Calculated properties

orthorhombic CsNa₅Te₃ [Cmcm] by r2SCAN+rVV10 => calculated band gap 2.51 eV
orthorhombic CaCo₂Si₃ [Cmcm], (100) surface, no spin by r²SCAN => work function 3.09 eV
Cs2CoO3 [Cmcm] by r2SCAN+U => mean surface energy of the equilibrium shape 0.25 J/m², share of the equilibrium shape on its main form of face 55 %, flatness of the equilibrium shape 2.23, elongation of the equilibrium shape 1.148, sphericity of the equilibrium shape 0.78, formation energy of a 5 nm particle -1.324 eV per atom
Sr4Ti3O10 [I4/mmm] by r²SCAN => electronic permittivity 5.09, lowest optical vibration at Γ 51 cm⁻¹, highest vibration at Γ, with the longitudinal shift 751 cm⁻¹ [observed: electronic permittivity = 4.7 (powder, infrared reflectivity fit)]
orthorhombic ThTaN₃ [Pnma] by HSE => formation energy -1.29 eV/atom
hexagonal SrPdSi [P6₃/mmc], (0001) surface by r²SCAN => surface energy 1.04 J/m2
triclinic Ca₄AlTi₃Si₄O₁₉F [P-1] by r²SCAN => formation energy -3.35 eV/atom
Ba3GaN3 [P63/m] by r²SCAN => bulk modulus 45 GPa
1T-ZrSe2 [P-3m1] by HSE => calculated least direct gap 1.80 eV [observed: smallest direct gap = 1.61 eV]
hexagonal K₃YSi₂O₇ [P6₃/mcm] by HSE => calculated least direct gap 5.33 eV
monoclinic KTaOCl₄ [C2] by HSE06+D3 => volume 23.1 Å³/atom
Ag7AuAl8O16 [P-6m2] by DD-r2SCANH with spin-orbit coupling => calculated band gap 2.86 eV